First-principles data

1. ordered Si0.5Ge0.25Sn0.25 (Pmma, No. 51), uniaxially strained by +1.6% along [100]: SevenNet-0 (machine-learned potential) volume per atom 24 A^3/atom
2. ordered Mg0.25Hg0.25Zn0.5O (Cm, No. 8): GGA-PBEsol volume per atom 13 A^3/atom
3. ScTaS2Te2 (P3m1): PBE+D3(BJ) volume per atom 23 A^3/atom
4. Pd2SeTe (P-6m2): PET-MAD-S 1.6 (machine-learned potential) volume per atom 20 A^3/atom
5. face-centered cubic metallic rhodium, under 3 GPa pressure: PET-OMat-S (machine-learned potential) volume per atom 14 A^3/atom [expt.: Rh (Fm-3m) at ambient pressure: volume 13.75 Å³/atom (diffraction)]
6. OsZnSrO4 (I4mm, No. 107), under 6 GPa pressure: PET-OMat-S (machine-learned potential) volume per atom 13 A^3/atom
7. SnZnO2 (P4mm, No. 99): PBE+D3(BJ) volume per atom 17 A^3/atom
8. MoFe (Cmme), +2% uniaxial strain along [100]: GGA-PBEsol volume per atom 13 A^3/atom
9. fcc elemental ruthenium: GGA-PBE volume per atom 14 A^3/atom [expt.: Ru (P63/mmc): volume 13.55 Å³/atom (diffraction)]
10. ordered HgS0.5Se0.25Te0.25 (P3m1, No. 156), biaxial ε∥ = -3%, (11-20) plane: GGA-PBE volume per atom 30 A^3/atom
11. HgMg3S2Se2 (P3m1): MACE-MPA-0 (machine-learned potential) volume per atom 26 A^3/atom
12. ordered Sn0.875Si0.125 (P3m1, No. 156), biaxial ε∥ = +1.5%, (0001) plane: AM05 volume per atom 34 A^3/atom
13. LiFeNO4 (Pnma): LDA (remark: not the ground state) volume per atom 9 A^3/atom
14. YAgCs2Cl6 (Fm-3m, No. 225): GGA-PBEsol volume per atom 29 A^3/atom
15. ordered Ge0.5Si0.5C (P-6m2, No. 187), uniaxially strained by +0.5% along [0001]: PET-OMAD-S+D3(BJ) (machine-learned potential) volume per atom 14 A^3/atom
16. In3PAs2 (P3m1, No. 156), P3m1 atomic arrangement with 33% mixed pairs: GGA-PBEsol volume per atom 27 A^3/atom